First-principles data

Formula & Symmetry & System & expt. & Method & Remark & Result \\
\hline
α-LiSiNO & - & - & - & MACE-MPA-0 (machine-learned potential) & - & formation energy -1.96 eV per atom \\
FeSi & P6$_3$/mmc & starting prototype: NiAs & FeSi (P213): formation enthalpy = -19 kcal/mol (298 K) & SevenNet-l3i5 (machine-learned potential) & - & formation energy -0.41 eV per atom \\
AlScLa$_2$S$_6$ & P4/mmm & - & - & SevenNet-l3i5+D3(BJ) (machine-learned potential) & - & volume 21.2 Å³ per atom \\
Cu2SnHfO4 & Cm & - & - & r2SCAN+rVV10 & - & density of states within about 0.2 eV of the Fermi level 0.189 states/eV per atom \\
wurtzite BP & - & - & BP (diamond-like, F-43m): bulk modulus = 174 GPa & PBE & - & bulk modulus 162 GPa \\
CrZrN$_2$ & P$\bar{3}$m1 & - & - & PBE & not the ground state & density of states within about 0.2 eV of the Fermi level 0.322 states/eV per atom; spin polarisation near the Fermi level 40.26 %; largest spin moment on one atom 2.071 μB \\
ordered ZnS$_{0.5}$Se$_{0.5}$ & P$\bar{4}$m2 & - & - & AM05 & - & shear modulus (Hill average) 31.71 GPa; Young's modulus (Hill average) 82.39 GPa; elastic constant C11 118.1 GPa; elastic constant C12 30.52 GPa; elastic constant C13 55.51 GPa \\
A15 Nb$_3$Sb & - & -2.4% (001) biaxial strain & unstrained Nb3Sb (Pm-3n): volume = 18.19 Å³/atom (diffraction) & CHGNet 0.3.0 (machine-learned potential) & - & volume 18.5 Å³ per atom \\
MgGeO$_3$ ilmenite & - & +0.75% uniaxial deformation along [11$\bar{2}$0] & unstrained MgGeO3 (Pbca): optical gap = 5.68 eV (polycrystal, 295 K, diffuse reflectance) & HSE06@PBE & - & calculated smallest direct gap 6.073 eV \\
W$_2$V$_2$S$_5$Se$_3$ & P3m1 & - & - & PBE+D3(BJ) & - & density of states within about 0.4 eV of the Fermi level 0.277 states/eV per atom; spin polarisation near the Fermi level -12.12 %; largest spin moment on one atom 0.765 μB \\
NiNbSi & F$\bar{4}$3m & - & - & PET-OMat-S (machine-learned potential) & - & longitudinal speed of sound in a polycrystal 6.291 km/s; transverse speed of sound in a polycrystal 2.976 km/s; elastic Debye temperature 402.3 K \\
VZr$_4$N$_5$ & R$\bar{3}$m & - & - & PET-OMat-S (machine-learned potential) & without LO-TO splitting & highest zone-center phonon 521 cm⁻¹ \\
SnPbO$_3$ & R32 & - & - & PBE & - & electron effective mass 0.59 electron masses \\
ordered NiGe$_{0.5}$Si$_{0.5}$ & P2$_1$/m & - & - & MACE-MPA-0 (machine-learned potential) & - & volume 12.9 Å³ per atom \\
NaLiSe & F-43m & - & - & PBE & - & volume 22.8 Å³ per atom \\
InAu & Pm$\bar{3}$m & - & - & PBE & - & volume 21.6 Å³ per atom \\
diamond-cubic Ge & Fd-3m & - & volume = 22.63 Å³/atom (298 K, diffraction) & PET-OMAD-S (machine-learned potential) & - & volume 22.8 Å³ per atom \\
O3-CrKS$_2$ & - & -3.6% (0001) biaxial strain & unstrained CrKS2 (R-3m): volume = 19.99 Å³/atom (diffraction) & SevenNet-0 (machine-learned potential) & - & volume 19.7 Å³ per atom \\
WSSe & - & 2D form, uniaxially strained by +1% along a shortest lattice vector & - & r2SCAN & - & transverse strain in the plane -0.224 % \\
cubic AlP & - & - & zone-centre TO phonon = 439.4 cm⁻¹ (zincblende, single crystal) & PBEsol & without LO-TO splitting & highest zone-center phonon 435 cm⁻¹ \\
ordered Sn$_{0.5}$Ge$_{0.25}$Si$_{0.25}$ & P3m1 & - & - & LAK & - & formation energy 0.14 eV per atom \\
ordered PbZnS$_{0.5}$Se$_{1.5}$ & Pm & - & - & PBE & - & formation energy -0.47 eV per atom \\
ordered Si$_{0.375}$Ge$_{0.625}$ & P$\bar{4}$3m & - & - & r2SCAN & without LO-TO splitting & highest zone-center phonon 409 cm⁻¹ \\
zinc blende GaP & F$\bar{4}$3m & - & highest zone-centre phonon = 365 cm⁻¹ (zincblende, quoted experimental phonon frequency) & r2SCAN+D3(BJ)-ATM & without LO-TO splitting & highest zone-center phonon 364 cm⁻¹ \\
Bi2Cd & I4/mmm & - & - & PBE+D3(BJ) & without LO-TO splitting & highest zone-center phonon 99 cm⁻¹ \\
Al$_2$O$_3$ & Pna2$_1$ & -1.2% (010) biaxial strain & unstrained Al2O3 (phase not stated): band gap = 8.7 eV (approximate value) & PBE & - & calculated band gap 4.94 eV \\
GaTa & P4/mmm & - & - & PBE & - & density 12.47 g/cm³; mean distance to the nearest neighbour 2.845 Å; lattice constant a 2.845 Å; lattice constant c 4.124 Å; mean distance from the Ta site to its 12 nearest neighbours 2.869 Å \\
Sn$_3$Ni$_2$Fe & Cmmm & - & - & AM05 & - & density of states within about 0.2 eV of the Fermi level 0.610 states/eV per atom \\
CuCoFe$_2$ & P2/m & +3.6% (001) biaxial strain & - & LAK & - & magnetic moment 1.93 μB per atom \\
orthorhombic RuB$_2$ & - & +2% uniaxial deformation along [001] & - & PBEsol & - & lowest optical phonon at the zone centre (negative if imaginary) 137.9 cm⁻¹ \\
Ca2GaSbO6 & P4/mmm & - & - & MACE-MPA-0 (machine-learned potential) & - & lowest optical phonon at the zone centre (negative if imaginary) -40.04 cm⁻¹ \\
L12 Al$_3$Lu & - & +1% (001) biaxial strain & - & r2SCAN & - & density of states within about 0.2 eV of the Fermi level 0.319 states/eV per atom; energy relative to the unstrained cell 2.159 meV/atom; mean in-plane stress, positive in tension 1.845 GPa \\